First-principles data

Within HSE06, Se3Ta2 (P2_1/m, monoclinic) (biaxially strained by +1.2% in the (100) plane) is found to have a volume per atom of 20 Å3/atom.
Cl4NaOTa (C2, monoclinic) (-2.4% biaxial strain in (100), no Poisson relaxation) was studied in MACE-MPA-0+D3(BJ) (machine-learned potential) (remark: without LO-TO splitting), where its ω_max(Γ) equals 646 cm⁻¹.
CoMo4Nb6Ru (I4/mmm, tetragonal) was studied in PET-OMat-S (machine-learned potential), where its volume per atom equals 16 Å3/atom.
HfInN2 (P4/mmm) was studied in TM, where its volume per atom equals 12 Å3/atom.
L12 Fe3Pt (Pm-3m) (+1.2% biaxial strain in the (110) plane) was studied in PBEsol, where its electronic density of states near the Fermi level (within about 0.2 eV) equals 1.167 states/eV per atom, its Fermi velocity averaged over the Fermi surface equals 3.063 10⁵ m/s, its DOS spin polarization near EF equals -41.69 %, its largest atomic spin magnetic moment equals 2.670 μB, its energy relative to the unstrained structure equals 3.192 meV/atom and its average in-plane stress (σxx + σyy)/2 (tensile > 0) equals 3.400 GPa. In experiments on unstrained Fe3Pt (Pm-3m), the ordered moment is 2.7 μB (for Fe).
VReS3Te (P3m1) was studied in rMS-RPBEl (remark: doubtful: it includes the strain energy of another functional's geometry), where its ΔHf equals -0.4 eV per atom.
Au4CaSb2 (R-3m, rhombohedral) was studied in PBEsol (remark: without LO-TO splitting), where its ω_max(Γ) equals 164 cm⁻¹.
I4InK2Na (P2/m, monoclinic) was studied in r2SCAN+SOC, where its calculated minimum direct energy gap equals 3.159 eV.